trigonal CNb2 in P-3m1, #164 by DFT (PBEsol) -> average DOS within approximately ±0.2 eV of the Fermi level 0.470 states/eV per atom
tetragonal AsTa in I4_1md, #109, +0.8% biaxial strain parallel to (001) by PET-OMat-S (machine-learned potential) (remark: without LO-TO splitting) -> highest optical phonon frequency at Γ 248 cm-1 [measured: unstrained AsTa (non-centrosymmetric body-centred tetragonal, I41md): highest zone-centre phonon = 260.9 cm⁻¹ (single crystal, 300 K, polarized Raman scattering)]
orthorhombic ordered Cd0.5Mg0.5S0.75Te0.25 in Pmmm, #47 by DFT (PBEsol) -> average volume per atom 20.8 Å^3/atom
rhombohedral ordered Cd0.5Zn0.5O in R3m, #160, +2% biaxial strain parallel to (0001) by DFT (PBE) -> E(ε) − E(0) 5.181 meV per atom, ⟨σ∥⟩ (tension positive) 2.943 GPa
monoclinic AlLuS3 in C2/m, #12 by DFT (PBE) -> density ρ 4.698 g/cc, average nearest-neighbor distance ⟨dNN⟩ 2.450 Å, lattice parameter a 13.48 Å, b 3.766 Å, cell length c 8.634 Å, cell angle beta (conventional cell) 106.0 deg
alpha-BiFeO3, -3% strain along [1-100], no Poisson relaxation by CHGNet 0.3.0 (machine-learned potential) -> E(ε) − E(0) 5.960 meV per atom, uniaxial stress (tension positive) -5.066 GPa
MgZnSn2O6 in R3, +1.5% biaxial strain in the (0001) plane by DFT (PBEsol) -> lattice parameter a 5.369 Å, cell length c 13.93 Å, density ρ 6.064 g/cc, average nearest-neighbor distance ⟨dNN⟩ 2.050 Å, shortest center-to-vertex distance in the Sn coordination polyhedron 2.045 Å, longest Sn–neighbour distance in the first coordination sphere 2.156 Å
monoclinic ordered YSc0.5In0.5N2 in C2/m, #12 by DFT (PBEsol) -> ΔEf -1.36 eV per atom
monoclinic Cd6SeTe5 in P2/m, #10 by r2SCAN meta-GGA -> ⟨dNN⟩ (Cd site, 6-fold coordination) 3.029 Å
trigonal Nb2O9Sr4 in P-3m1, #164 by DFT (PBE) -> me* 0.83 m_e
LiNbO2 in P63/mmc, -1% biaxial strain in the (11-20) plane by GW (G0W0@PBE) -> calculated bandgap energy 2.35 eV
cubic CsO4Cl in F-43m, +0.8% biaxial strain in the (001) plane by PW91 -> min. optical phonon freq. at Γ (imag. as negative) 52.51 cm-1
double perovskite Ba2NiMoO6 in Fm-3m, at 4 GPa by DFT (PBE) (remark: doubtful) -> calculated bandgap energy 0.81 eV
TaMo2Co8Ni in Pmm2 by MACE-MPA-0 (machine-learned potential) (remark: without LO-TO splitting) -> highest optical phonon frequency at Γ 250 cm-1
orthorhombic InPd2Sb in Pmn2_1, #31 by DFT-LDA -> calculated bandgap energy 0.00 eV
monoclinic CdCs2O3Zn in Pc, #7 by DFT (PBEsol) -> average volume per atom 18.4 Å^3/atom
monoclinic AlGaSe3 in Cm, #8 by r2SCAN meta-GGA (remark: doubtful: it includes the strain energy of another functional's geometry) -> ΔEf -0.74 eV per atom
tetragonal AsPSrZn2 in P4mm, #99 by PET-OMAD-S (machine-learned potential) -> average volume per atom 23.4 Å^3/atom
monoclinic GeO6Si2 in C2, #5 by DFT (PBE) -> me* 0.53 m_e
antifluorite Na2Se, -2% strain applied along the [001] axis by DFT-LDA -> E(ε) − E(0) 1.280 meV per atom, uniaxial stress (tension positive) -0.829 GPa
cubic RuSi2 in Fm-3m, #225 by DFT (PBE) (remark: without LO-TO splitting) -> highest optical phonon frequency at Γ 249 cm-1
tetragonal C2GaV5 in I4/mcm, #140 by DFT (PBE) -> largest atomic spin magnetic moment 0.000 μ_B
orthorhombic AlNi in Pnma, #62 by DFT (PBEsol) -> average volume per atom 11.9 Å^3/atom [measured: AlNi (Pm-3m): volume = 11.96 Å³/atom (diffraction)]
monoclinic AlGa4TaTi4 in C2/m, #12 by DFT (PBE) -> shortest center-to-vertex distance in the Ti coordination polyhedron 2.793 Å, longest Ti–neighbour distance in the first coordination sphere 2.860 Å
InSb by PET-MAD-S 1.6 (machine-learned potential) -> average volume per atom 35.0 Å^3/atom [measured: volume = 33.98 Å³/atom (diffraction)]
tetragonal Co2GaNb in P4/mmm, #123 by revPBE -> average DOS within approximately ±0.2 eV of the Fermi level 0.763 states/eV per atom, average electron speed at the Fermi level 3.696 10⁵ m/s
tetragonal ordered Mg0.5Cd0.25Zn0.25O in P4mm, #99 by PBE0@PBE -> calculated minimum vertical band gap 4.369 eV
MgSnZn2O4 in C2/m by revPBE+U (remark: doubtful) -> orientationally averaged effective hole mass (harmonic average) 0.969 m_e
ScRuGe2 in Fm-3m by r2SCAN+SOC -> average volume per atom 15.8 Å^3/atom
Cr3MnSe4 in P2/m, +1.2% uniaxial strain along [100] by RPBE -> calculated bandgap energy 0.00 eV
tetragonal ordered Hf0.25Ti0.75S2 in P4/mmm, #123, under 5 GPa by DFT (PBEsol) -> largest atomic spin magnetic moment 0.234 μ_B
tetragonal ordered Zr0.5Hf0.5O2 in I-4m2, #119, +1.5% biaxial strain parallel to (001) by DFT (PBEsol) (remark: doubtful) -> orientationally averaged effective hole mass (harmonic average) 2.071 m_e